DFT results

Task: estimate the revTPSS result for La2RuOs3 (space group R-3m).
Answer: volume 18.7 Å³/atom

Task: estimate the r2SCAN meta-GGA result for Cu2Hg2AsI3 (space group P-4m2).
Answer: volume 30.9 Å³/atom

Q: What does r2SCAN+rVV10 give for BiHgO2Cl (space group Pnma)?
A: The volume is 20.6 Å³/atom.

Q: What does r2SCAN meta-GGA give for Sr4CdSi7 (space group No. 156)?
A: The volume is 24.2 Å³/atom.

Q: What does r2SCAN+rVV10 give for Ba6NiHf5O18 (space group No. 166)?
A: The volume is 14.6 Å³/atom.

Task: estimate the r2SCAN+rVV10 result for SbSe (space group No. 11).
Answer: volume 28.7 Å³/atom

Task: estimate the r2SCAN meta-GGA result for CaCu2Ga8 (space group No. 139).
Answer: volume 17.5 Å³/atom

Q: What does r2SCAN meta-GGA give for Tb3Al (space group No. 166)?
A: The volume is 26.9 Å³/atom.

Task: estimate the r2SCAN meta-GGA result for ReTcB4 (space group No. 25).
Answer: volume 9.1 Å³/atom

Task: estimate the r2SCAN meta-GGA result for BePdO2 (space group No. 131).
Answer: volume 9.5 Å³/atom

Task: estimate the r2SCAN meta-GGA result for Ni2InGa (space group P-6m2).
Answer: volume 15.6 Å³/atom

Q: What does r2SCAN meta-GGA give for BaGe (space group Cmcm)?
A: The volume is 33.1 Å³/atom.
When it is measured, the volume is 32.45 Å³/atom (diffraction).

Task: estimate the r2SCAN meta-GGA result for TiNb3 (space group No. 71).
Answer: volume 17.8 Å³/atom

Task: estimate the r2SCAN meta-GGA result for UB12 (space group No. 225).
Answer: volume 8.0 Å³/atom
In the lab, it shows a volume of 8.01 Å³/atom (diffraction).

Task: estimate the r2SCAN meta-GGA result for GeNbSe (space group P4/nmm).
Answer: volume 19.9 Å³/atom

Q: What does r2SCAN+rVV10 give for Mo5Si3Te3Se7S6 (space group No. 6)?
A: The volume is 25.3 Å³/atom.